kalsilite (KAlSiO4) (space group P6_3, #173) by GW (G0W0 from r²SCAN) => calculated bandgap 8.04 eV
rubidium copper carbide Rb3CuC4 (space group R-3m, #166) by DD-r²SCANH with spin-orbit coupling => calculated bandgap 5.62 eV
CsPrSe2 (space group R-3m) by DFT (PBE) (remark: 4f levels left out) => calculated bandgap 1.83 eV
bismuth indium selenide Bi3InSe6 (space group R3m, #160) by hybrid DFT (HSE06) => calculated bandgap 0.98 eV [experiment: Bi1.5In0.5Se3 (alloy, R-3m): band gap 0.6 eV (film, optical)]